| crystal | symmetry | system | theory | remark | result | lab value |
|---|---|---|---|---|---|---|
| CBr$_{4}$ | No. 36 | - | HSE06+D3 | - | V/N 34.7 Å³/atom | CBr4 (C2/c): volume = 31.88 Å³/atom (diffraction) |
| CoFe$_{6}$ | No. 166 | under 1.5 GPa | r²SCAN | - | electronic DOS in a window of about ±0.2 eV centered on the Fermi energy 0.514 states/eV per atom; spin polarisation near the Fermi level -42.27 %; maximum atom-resolved spin moment 2.783 μB | - |
| Ba2SnBi2 | Cmc21 | - | PET-OMat-S (machine-learned potential) | - | Voigt–Reuss–Hill shear modulus 10.87 GPa; polycrystalline Young's modulus (Hill) 28.13 GPa; ν (Hill average) 0.293; v$_{L}$ (polycrystal) 2.401 km s⁻¹; transverse acoustic velocity v$_{T}$ in polycrystalline form 1.298 km s⁻¹; elastic-constant Debye temperature T$_{D}$ 124.3 K | - |
| Al$_{4}$Ga$_{3}$P$_{6}$As | No. 160 | - | r²SCAN-L | - | direction-averaged hole mass m$_{h}$ (harmonic mean) 0.308 m₀ | - |
| Ca3CuN2O | P4/mmm | - | HSE12s | - | bulk modulus B 99 GPa | - |
| β-MnO$_{2}$ | No. 136 | - | r²SCAN | - | V/N 9.2 Å³/atom | volume = 9.30 Å³/atom (diffraction) |
| Zn2LaAuTe4 | P2/m | at 4 GPa | r²SCAN | doubtful: the cells may differ in a second way, such as a distortion that only some of them made, so their differences needn't come from the stated change | lattice parameter a 6.851 angstrom; unit-cell parameter b 4.156 angstrom; c-axis lattice parameter 7.553 angstrom; crystal density 7.798 g cm⁻³; mean nearest-neighbor separation 2.728 angstrom; smallest first-neighbour distance of zinc 2.647 angstrom | - |
| W$_{7}$V$_{2}$ | No. 164 | - | PET-OMat-S (machine-learned potential) | - | V/N 15.6 Å³/atom | - |
| RuBaO$_{4}$ | No. 88 | in the unit cell of CaRuO$_{4}$ | r²SCAN | - | maximum atom-resolved spin moment 1.085 μB | - |
| Sc4IrCoPd2 | R-3m | - | MACE-MPA-0 (machine-learned potential) | - | Voigt–Reuss–Hill shear modulus 43.67 GPa; polycrystalline Young's modulus (Hill) 117.0 GPa; single-crystal elastic constant C11 181.8 GPa; single-crystal elastic constant C12 95.00 GPa; single-crystal elastic constant C13 89.05 GPa; single-crystal elastic constant C33 187.4 GPa | - |
| Hf4Pd3Au | Pm | - | PBEsol | - | electronic DOS in a window of about ±0.2 eV centered on the Fermi energy 0.921 states/eV per atom | - |
| VLiC$_{2}$O$_{6}$ | No. 148 | - | WC | doubtful: it includes the strain energy of another functional's geometry | formation energy per atom -1.77 eV per atom | - |
| LuInSn2 | P4/nmm | +4.5% shear strain between [110] and [001] | r²SCAN+SOC | - | electronic DOS in a window of about ±0.2 eV centered on the Fermi energy 0.423 states/eV per atom; strain-induced change in total energy 1.947 meV/atom; σ$_{shear}$ 0.312 GPa | - |
| AlSc$_{3}$O$_{6}$ | No. 146 | - | AM05 | doubtful: it includes the strain energy of another functional's geometry | formation energy per atom -3.34 eV per atom | - |
| Ta$_{2}$B | No. 140 | +4.5% (001) biaxial strain, out-of-plane dimension fixed | PET-OMAD-S (machine-learned potential) | - | strain-induced change in total energy 84.68 meV/atom; avg. in-plane stress (+ = tension) 20.80 GPa | - |
| Al$_{2}$FeSn$_{4}$O | No. 164 | - | PBEsol | - | V/N 18.9 Å³/atom | - |